First-principles data

Calculations on monoclinic SnMo2S5Se [Cm, #8] with r²SCAN+rVV10 yield a volume of 20.8 Å³ per atom.

As measured, HfVF6 (Fm-3m) has a volume of 16.25 Å³/atom (diffraction). Calculations on cubic HfVF6 [Fm-3m, #225] with GGA-PBEsol yield a volume of 16.5 Å³ per atom.

Calculations on cubic La3AlC [Pm-3m, #221] with HSE06 yield a volume of 28.5 Å³ per atom.

Calculations on CuPbAsO4 [P-1] (+0.75% biaxial strain in the (001) plane) with GGA-PBEsol (remark: doubtful: a label or description may not fit the structure that was computed) yield a volume of 15.2 Å³ per atom.

With r²SCAN, we obtain for orthorhombic Ga3As2Sb [Pmn21, #31] a volume of 24.7 Å³ per atom.

With optB88-vdW, we obtain for rhombohedral RuPt4 [R-3m, #166] a volume of 15.3 Å³ per atom.

With r²SCAN, we obtain for monoclinic Ba2MgIn3 [Cm, #8] (at 1 GPa) a volume of 32.1 Å³ per atom.

Calculations on tetragonal HfTi2Pt4Sb4 [I-42m, #121] with GGA-PBEsol yield a volume of 21.6 Å³ per atom.

Calculations on Ga2N [I41/amd] with r²SCAN yield a volume of 12.8 Å³ per atom.

Calculations on cubic Nb2TaMo [Fm-3m, #225] with SevenNet-0 (machine-learned potential) yield a volume of 17.6 Å³ per atom.

With LDA, we obtain for tetragonal Al4NAs2Bi [I-4, #82] a volume of 20.0 Å³ per atom.

With GGA-PBEsol, we obtain for rhombohedral Y2CS [R3m, #160] (-0.75% biaxial strain in the (11-20) plane) a volume of 18.3 Å³ per atom.